Calculated properties

formula, space group, lab value, method, result
orthorhombic CoCu₂Al₄, No. 65, -, WC, density of states N(E) averaged over approximately EF ± 0.2 eV 0.288 states/eV per atom
cubic CoPTe, No. 198, -, PBEsol, C44 82.60 GPa; Poisson's ratio νH in the Hill approximation 0.210; aggregate compressional wave velocity VP 6.065 km s⁻¹; shear sound speed (polycrystalline) 3.675 km s⁻¹; ΘD (elastic) 480.1 K
trigonal LaAu₂AgGa₂, No. 164, -, PET-OMat-S (machine-learned potential), C44 25.78 GPa; Poisson's ratio νH in the Hill approximation 0.350; aggregate compressional wave velocity VP 3.392 km s⁻¹; shear sound speed (polycrystalline) 1.628 km s⁻¹; ΘD (elastic) 197.7 K
monoclinic Ba₂UP₂O₁₀, No. 12, "volume 15.35 Å³/atom (293 K, diffraction)", HISS, mean atomic volume 15.7 Å^3/atom